1. GeSb2Te4 [R-3m], -1.5% uniaxial strain along [1-100]: DFT (PBEsol) density of states within about 0.2 eV of the Fermi level 0.334 states/eV per atom, energy relative to the unstrained cell 0.859 meV/atom, uniaxial stress, positive in tension -0.592 GPa
2. NbSSe, 2D sheet: PET-MAD-S 1.6 (machine-learned potential) mean in-plane Young's modulus of the sheet 56.76 N/m
3. KNbO$_2$S [P4mm]: MACE-MPA-0 (machine-learned potential) volume 19.5 Å³ per atom
4. sodium cobalt nickel oxide Na$_2$CoNiO$_4$ [P$\bar{3}$m1], (0001) biaxial strain, ε = -1.6%: DFT (PBEsol) volume 9.3 Å³ per atom
5. tungsten telluride WTe$_2$, 2D sheet, in-plane uniaxial ε = +1.6%, ⊥ shortest lattice translation, other dimensions kept constant: r2SCAN meta-GGA ionization potential 4.83 eV
6. ZrTiO4 [P-4m2], at 8 GPa: HSE06 hybrid DFT computed smallest direct gap 4.088 eV [lab value: ZrTiO4 (alloy, Pbcn) at ambient pressure: band gap 3.65 eV (diffuse reflectance at room temperature)]
7. intermetallic AgCu$_5$Sn$_2$ [Pmm2], (001) biaxial strain, ε = -0.8%: r2SCAN meta-GGA volume 14.8 Å³ per atom
8. hafnium carbide Hf$_8$C$_5$ [R$\bar{3}$m], (0001) biaxial strain, ε = +1%: SevenNet-0 (machine-learned potential) volume 15.4 Å³ per atom
9. intermetallic PtNiAl$_2$ [Pmn2$_1$], (100) biaxial strain, ε = +1.5%: MACE-MPA-0 (machine-learned potential) energy relative to the unstrained cell 2.782 meV/atom, mean in-plane stress, positive in tension 2.004 GPa
10. lanthanum yttrium oxide LaYO$_3$ [P3m1], (0001) biaxial strain, ε = +2.4%: DFT (PBE) lowest optical phonon at the zone centre (negative if imaginary) 111.8 cm⁻¹, mean electronic relative permittivity 4.645, long-wavelength refractive index (mean over directions) 2.155, birefringence (extraordinary less ordinary index) -0.026
11. zirconium cobalt silicide ZrCoSi$_2$ [Pmn2$_1$]: DFT (PBE) (remark: doubtful: it includes the strain energy of another functional's geometry) formation energy -0.64 eV per atom
12. strontium hafnium oxide SrHf$_3$O$_6$ [P4/mmm]: r2SCAN meta-GGA (remark: doubtful: it includes the strain energy of another functional's geometry) formation energy -2.98 eV per atom
13. 2H-SnS$_2$ [P$\bar{3}$m1], -0.5% strain applied along the [1$\bar{1}$00] axis: HSE06 hybrid DFT computed smallest direct gap 2.454 eV [lab value: unstrained SnS2 (P-3m1): smallest direct gap 2.88 eV (optical measurement)]
14. rubidium silver chromium fluoride Rb$_2$AgCrF$_6$ [Fm$\bar{3}$m]: r2SCAN meta-GGA largest spin moment on one atom 2.880 μB
15. Ta2O5 [Cmmm], -2.4% biaxial strain in the (001) plane: DFT (PBEsol) energy relative to the unstrained cell 33.04 meV/atom, mean in-plane stress, positive in tension -16.53 GPa
16. Ti2TaNi2Al11 [P4mm], +2% biaxial strain in the (100) plane: DFT (PBE) volume 15.5 Å³ per atom